formula  symmetry  system  method  remark  result  expt.
vacancy-ordered double perovskite cesium chlorostannate  Fm-3m  -  AM05  -  cell volume per atom 33.8 A^3/atom  volume 30.77 Å³/atom (diffraction)
N6NbTa2V3  P-6  (0001) in-plane biaxial strain of +3%  vdW-DF-C09  doubtful: the average over energy may be far from the value at the Fermi level itself, and can even change the other way  density of electronic states g(E) within roughly 0.4 eV on either side of the Fermi level 0.242 states/eV per atom  -
orthorhombic tridymite (silicon(IV) oxide)  C2221  uniaxial strain ∥ [100]: -1%  DFT-PBE  -  effective mass of electrons 0.55 m_0  SiO2 (amorphous): electron mass 0.5 m_e (film, tunnelling effective mass, thermally grown thin oxide, Fowler-Nordheim tunnelling)
NaO9Sb3  P6/mmm  (0001) in-plane biaxial strain of +1%  DFT-PBE  -  lattice parameter a 7.581 angstrom; c lattice constant 3.963 angstrom; ρ 4.482 g cm⁻³; mean nearest-neighbour distance 2.042 angstrom; shortest Na–neighbor distance in the first coordination shell 2.628 angstrom; longest Na–neighbour distance in the first coordination sphere 2.628 angstrom  -
Al2BaO6Zr  Imm2  -  DFT-PBEsol  -  theoretical VBM–CBM gap 3.26 eV  -
Al2LaO6Y  I-42m  under 1.5 GPa  DFT-PBEsol  -  cell volume per atom 10.3 A^3/atom  -
BF2NaO3Zn2  C2  under 5 GPa  DFT-PBEsol  -  H − H(R32) -65.66 meV atom⁻¹  -
CdS2Zn  R3m  -  DFT-PBEsol  -  cell volume per atom 21.9 A^3/atom  -
Na2GeO3  Cmc21  at 15 GPa  AM05  -  effective mass of electrons 0.44 m_0  -
dimolybdenum nitride (Mo2N)  R-3m  [0001]–[1-100] shear strain: +1.12%  PET-OMAD-S (machine-learned potential)  -  E_strain 0.888 meV atom⁻¹; tangential stress 2.194 GPa  -
CuO4Y2  I4/mmm  -  DFT-r2SCAN  -  density of electronic states g(E) within roughly 0.2 eV on either side of the Fermi level 0.095 states/eV per atom  -
MoW3S2Se6  -  sheet, +3% biaxial strain in its plane  HSE06@PBE  doubtful  electron affinity χ 3.70 eV  -
RuIr  R-3m  +3.6% shear strain between [0001] and [1-100]  LAK  -  theoretical VBM–CBM gap 0.00 eV  -
O5TaV  P21/m  uniaxial strain ∥ [100]: -1%  DFT-PBEsol  -  longest Ta–neighbour distance in the first coordination sphere 2.226 angstrom; average transverse strain 0.135 %  -
Al2InN6Sc3  P3m1  under 6 GPa  DFT-PBEsol  -  cell volume per atom 10.2 A^3/atom  -
Al2RuFeO6  R3  +2.25% biaxial strain in the (0001) plane, other dimensions held  DFT-PBEsol  doubtful  density of electronic states g(E) within roughly 0.2 eV on either side of the Fermi level 0.800 states/eV per atom; spin polarisation near the Fermi level -0.84 %; largest atomic spin magnetic moment 3.560 Bohr magnetons; E_strain 14.25 meV atom⁻¹; average in-plane stress (tensile positive) 10.88 GPa  -
cubic Laves phase Co2Hf  -  +3% axial strain along [001] at fixed cross-section  PET-OMat-S (machine-learned potential)  -  E_strain 8.603 meV atom⁻¹; uniaxial stress (tension positive) 6.522 GPa  -
TaVCo6  P-6m2  -  WC  doubtful: it includes the strain energy of another functional's geometry  formation energy from the elements -0.21 eV per atom  -
theta-aluminum(III) oxide  -  [001]–[010] shear strain: +1.12%  vdW-DF2  -  E_strain 0.215 meV atom⁻¹; tangential stress 0.604 GPa  -
SiSn7  Cm  (001) in-plane biaxial strain of +0.75%  DFT-PBEsol  -  cell volume per atom 33.0 A^3/atom  -
Ba3O9SnZr2  P4/mmm  -  DFT-r2SCAN  -  theoretical VBM–CBM gap 3.37 eV  -
CoFe6Mn  P4/mmm  (001) in-plane biaxial strain of -0.5%  DFT-PBE  -  magnetic moment per atom 2.04 μ_B/atom  -
anti-Ruddlesden-Popper Ca4OP2  -  -  r²SCAN+rVV10  -  lowest optical phonon frequency at Γ (imaginary shown as negative) 109.8 cm⁻¹  -
Pt2Ag2AlAs  P4mm  +1% biaxial strain in the (100) plane, other dimensions held  DFT-PBEsol  -  mean nearest-neighbour distance 2.565 angstrom; shortest Pt–neighbor distance in the first coordination shell 2.536 angstrom; longest Pt–neighbour distance in the first coordination sphere 3.073 angstrom  -
GeSi6Sn  R3m  -  LDA (VWN)  -  theoretical lowest direct band-gap energy E_dir 0.207 eV  -
Co6TaW  P-6m2  -  DFT-PBE  -  density of electronic states g(E) within roughly 0.2 eV on either side of the Fermi level 1.014 states/eV per atom  -
C3Mo2W  P-6m2  uniaxial strain ∥ [1-100]: +2%  DFT-PBEsol  -  cell volume per atom 10.3 A^3/atom  -
CHf2N  R-3m  (0001) in-plane biaxial strain of +0.5%  DFT-PBE  -  theoretical VBM–CBM gap 0.00 eV  -
elemental sulfur (S)  P3221  -  r²SCAN+D3(BJ)  without LO-TO splitting  highest-frequency Γ mode without LO–TO splitting 483 cm⁻¹  S (orthorhombic S8, Fddd): highest zone-centre phonon 470 cm⁻¹ (powder, Raman)
Ca2BiNbO6  P4/mmm  -  DFT-PBE  -  formation energy from the elements -2.22 eV per atom  -
cadmium monoxide (CdO)  -  two-dimensional crystal, biaxial in-plane strain ε = +2.4%  DFT-HSE06  -  electron affinity χ 4.26 eV  -
GaAlAs2  P3m1  -  PBEsol+D3(BJ)  -  theoretical VBM–CBM gap 0.84 eV  -